Computed values

crystal  space group  functional  V/N [Å³/atom]  experimental value
Hf7RuO16  P1  r2SCAN meta-GGA  11.1  -
Ca2InGaO5  #46  r2SCAN meta-GGA  13.3  -
hexagonal Gd2O3  P-3m1  r2SCAN meta-GGA  14.2  Gd2O3 (Ia-3): volume = 15.70 Å³/atom (diffraction)
Mg4Se3S  I-42m  r2SCAN+rVV10  25.1  -
johachidolite CaAlB3O7  -  r2SCAN meta-GGA  8.5  volume = 8.51 Å³/atom (diffraction)
Hf3Ti2Si3  #193  r2SCAN meta-GGA  16.9  -
Ti2Si2Se  #129  r2SCAN meta-GGA  17.1  -
Ca2ScRhO6  #14  r2SCAN meta-GGA  11.8  -
In2W3O12  Ia-3d  r2SCAN meta-GGA  17.2  In2W3O12 (Pbcn): volume = 18.38 Å³/atom (diffraction)
KBaScWO6  P3m1  r2SCAN meta-GGA  13.9  -
Rb4Hf2ZrSn2O12  #164  r2SCAN meta-GGA  14.6  -
CuTe  #156  r2SCAN meta-GGA  24.2  CuTe (Pmmn): volume = 22.45 Å³/atom (diffraction)